cubic perovskite LiEuH3: theory against experiment

Lattice constant a. Calculations give 3.653 Å with GGA-PBEsol. Measurements give 3.796 Å (inverse perovskite, X-ray diffraction).

Volume. Calculations give 10.29 Å³/atom with r²SCAN, 10.56 Å³/atom with HSE, 10.27 Å³/atom with GGA-PBE and 10.14 Å³/atom with r²SCAN+rVV10. Experiment gives 10.87 Å³/atom (diffraction).